{"compound": "Mn6Co6Ga3Ge", "space_group": "R-3m", "method": "DFT (r2SCAN)", "shear modulus [GPa]": 71, "Young's modulus [GPa]": 184}
{"compound": "CaCd2Sb2(10-11) surface", "space_group": "P-3m1", "method": "r2SCAN+rVV10", "surface energy [J/m²]": 0.49}
{"compound": "ordered Ba0.75Sr0.25CrP2O8", "space_group": "C2/m", "method": "r2SCAN+U", "remark": "the magnetic order is undecided", "net moment [μB per atom]": 0.17}
{"compound": "NbRu", "space_group": "P4/mmm", "system": "(001) surface", "method": "DFT (r2SCAN)", "work function [eV]": 3.88}
{"compound": "DyBiSe3", "space_group": "R3m", "method": "rev-vdW-DF2", "density [g/cm³]": 7.10, "energy above competing phases [meV/atom]": 43}
{"compound": "ordered Hg0.25Cd0.75S", "space_group": "P-43m", "method": "G0W0 with the Wannier-Mott model (from r2SCAN)", "remark": "with the binding by the Wannier-Mott model", "calculated optical gap by G0W0 and the Bethe-Salpeter equation [eV]": 1.74, "energy of the lowest direct exciton by G0W0 and the Bethe-Salpeter equation [eV]": 1.74}
{"compound": "Sc2CBi", "space_group": "P63/mmc", "method": "DFT (PBEsol)", "shear modulus [GPa]": 56, "Young's modulus [GPa]": 142}
{"compound": "CsCu3O2", "space_group": "P-3m1", "method": "DFT (r2SCAN)", "calculated band gap [eV]": 1.74}
{"compound": "LaB2O4F", "space_group": "Pbca", "method": "DFT (r2SCAN)", "bulk modulus [GPa]": 85}
{"compound": "antiperovskite Ti3InC", "method": "DFT (r2SCAN)", "energy of formation [eV per atom]": -0.65}
{"compound": "Cs2SnTe4", "space_group": "Pnma", "method": "hybrid DFT (HSE06)", "calculated least direct gap [eV]": 1.25}
{"compound": "Hf3Co2Au3", "space_group": "P4/mmm", "method": "DFT (r2SCAN)", "bulk modulus [GPa]": 153}
{"compound": "MgPtZn", "space_group": "Cmcm", "method": "DFT (r2SCAN)", "energy of formation [eV per atom]": -0.65}
{"compound": "Bi15Zr16AsO56", "space_group": "R-3m", "method": "DFT (r2SCAN)", "density [g/cm³]": 7.33, "cohesive energy [eV/atom]": 5.80}
{"compound": "zircon-type CeSiO4", "method": "HSEsol", "energy of formation [eV per atom]": -3.28, "observed": "formation enthalpy -1972 kJ/mol, or -3.406 eV/atom (powder, 298 K, oxide melt solution calorimetry)"}
{"compound": "Ba2Zr6BCl17", "space_group": "I4/m", "method": "r2SCAN+rVV10", "calculated band gap [eV]": 1.26}
{"compound": "La31Cr", "space_group": "Pm-3m", "method": "DFT (r2SCAN)", "calculated band gap [eV]": 0.00}
{"compound": "Ba7Cu16CrO16", "space_group": "I-42m", "method": "r2SCANh", "calculated band gap [eV]": 2.12}
{"compound": "Na2AgP", "space_group": "Cmcm", "method": "r2SCAN+rVV10", "shear modulus [GPa]": 21, "Young's modulus [GPa]": 52}
{"compound": "In3Te2(01-12) surface", "space_group": "R-3m", "method": "r2SCAN+rVV10", "work function [eV]": 4.26}
{"compound": "orthorhombic Sr2ScGaO5(100) surface", "method": "DFT (r2SCAN)", "remark": "perhaps lowered by a distortion", "surface energy [J/m²]": 1.26}
{"compound": "Ag3BO3", "space_group": "R-3c", "system": "neutral vacancy on the O sublattice (V_{O})", "method": "DFT (r2SCAN)", "change of the net moment by a vacancy [μB]": 0.00}
{"compound": "Zn5In2S8", "space_group": "I-4m2", "method": "hybrid DFT (HSE06)", "calculated band gap [eV]": 2.64, "observed": "Zn5In2S8 (hexagonal): band gap 2.84 eV"}
{"compound": "ScNb4C4", "space_group": "I4/m", "method": "DFT (r2SCAN)", "volume [Å³ per atom]": 12.7}